MS1 predicts that monoclinic Y$_4$GaSi$_3$ (Cm) has a formation enthalpy of -0.80 eV/atom. M08-SO predicts that As2S2Se (R3m) has a calculated min. direct gap of 3.141 eV. As measured, unstrained MgAl2O4 (Fd-3m) has a volume of 9.42 Å³/atom (diffraction). OFR2 gives calcium titanate-type magnesium aluminum oxide (under uniaxial strain of +2.25% in the [100] direction) a volume per atom of 8.7 Å³/atom. r²SCAN gives cubic Ti$_3$GaC (Pm$\bar{3}$m) a bulk modulus K of 163 GPa.